At the DFT (PBEsol) level, YInO3 in Cm (remark: doubtful) shows a direction-averaged hole mass m_h (harmonic mean) of 3.811 m0.
At the r²SCAN+D3(BJ) level, YGe2TaO8 in I-4m2 shows a direction-averaged hole mass m_h (harmonic mean) of 2.682 m0.
According to DFT (PBEsol), RbAuH3 in I4/mmm has a direction-averaged hole mass m_h (harmonic mean) of 0.309 m0, a G_VRH of 11.51 GPa, an E_VRH of 28.50 GPa, an elastic constant C11 of 33.60 GPa, an elastic constant C12 of 6.33 GPa and an elastic constant C13 of 12.42 GPa.
According to r²SCAN+D3(BJ)-ATM, BaAu2SiS3Se in P1 has a direction-averaged hole mass m_h (harmonic mean) of 0.507 m0.
According to DFT (PBEsol), BaSrMgMoO6 in F-43m (remark: doubtful) has a direction-averaged hole mass m_h (harmonic mean) of 1.456 m0.
According to r2SCAN meta-GGA, Ba2SbAs3Bi2 in P1 (remark: doubtful: the gap is so narrow that the bands may be inverted) has a direction-averaged hole mass m_h (harmonic mean) of 0.795 m0.
At the rVV10 level, Ca2CdBr6 in C2/m shows a direction-averaged hole mass m_h (harmonic mean) of 0.793 m0, a G_VRH of 9.08 GPa, an E_VRH of 23.53 GPa, a frequency of the highest optical mode at Γ in the computed cell of 232.2 cm^-1 and a Voigt-Reuss-Hill Poisson ratio ν_VRH of 0.296.
At the DFT-LDA level, AgAl2Te3I in Cm (remark: doubtful) shows a direction-averaged hole mass m_h (harmonic mean) of 0.586 m0.
According to DFT (PBEsol), ordered Sr0.5Ca1.5CdO3 in C2 (remark: doubtful) has a direction-averaged hole mass m_h (harmonic mean) of 1.581 m0.
At the WC level, HfAuIn in F-43m shows a direction-averaged hole mass m_h (harmonic mean) of 0.544 m0, a G_VRH of 57.28 GPa, an E_VRH of 149.5 GPa, an elastic constant C11 of 186.0 GPa and an elastic constant C12 of 98.34 GPa.
At the DFT (PBEsol) level, NaLiNb2O4 in P-6m2 (2 + 2 superlattice) shows a direction-averaged hole mass m_h (harmonic mean) of 0.636 m0, a G_VRH of 107.5 GPa, an E_VRH of 264.2 GPa, a Voigt-Reuss-Hill Poisson ratio ν_VRH of 0.228, a polycrystalline longitudinal sound velocity of 7.292 km/s and a polycrystalline shear wave velocity of 4.326 km/s.
At the WC level, Ca4TeSeF4 in Cmmm shows a direction-averaged hole mass m_h (harmonic mean) of 0.592 m0.
According to MVS, CN2OS2 in P2_12_12_1 (remark: doubtful) has a direction-averaged hole mass m_h (harmonic mean) of 5.737 m0.
According to DFT (PBEsol), KCuAl2Se4 in I-4 has a direction-averaged hole mass m_h (harmonic mean) of 1.380 m0, a G_VRH of 6.21 GPa, an E_VRH of 17.69 GPa, an elastic constant C11 of 80.28 GPa and an elastic constant C12 of 47.42 GPa.
At the r2SCAN meta-GGA level, ordered In2CS0.5Se0.5 in I-4 shows a direction-averaged hole mass m_h (harmonic mean) of 0.178 m0, a G_VRH of 38.44 GPa, an E_VRH of 99.94 GPa, an elastic constant C11 of 119.0 GPa and an elastic constant C12 of 65.21 GPa.
At the r2SCAN meta-GGA level, ordered AlAs0.5P0.5 in C222 shows a direction-averaged hole mass m_h (harmonic mean) of 0.317 m0.
At the PBEsol+D3(BJ) level, ordered MgS0.4Te0.6 in I-4m2 shows a direction-averaged hole mass m_h (harmonic mean) of 0.538 m0.
At the BEEF-vdW level, ZnP2 in Pna2_1 (remark: doubtful) shows a direction-averaged hole mass m_h (harmonic mean) of 0.605 m0. When ZnP2 (P21/c) is measured, the hole mass is 4.27 m_e (along a, exciton reflectivity and transmission spectra).
According to r2SCAN meta-GGA, LaY2C3O9F3 in Amm2 (remark: doubtful) has a direction-averaged hole mass m_h (harmonic mean) of 2.433 m0.
At the revTPSS level, Al2SiS in I-42d shows a direction-averaged hole mass m_h (harmonic mean) of 0.603 m0.
According to r2SCAN meta-GGA, stannite Ag2ZnSiS4 has a direction-averaged hole mass m_h (harmonic mean) of 1.088 m0.
According to TASK, MgCd2Hg3Te6 in P3m1 has a direction-averaged hole mass m_h (harmonic mean) of 0.179 m0.
At the DFT (PBEsol) level, K2PI5 in I4mm shows a direction-averaged hole mass m_h (harmonic mean) of 1.056 m0.
According to r²SCAN+D3(BJ), Na2SnTeO6 in R3 (remark: doubtful) has a direction-averaged hole mass m_h (harmonic mean) of 5.387 m0.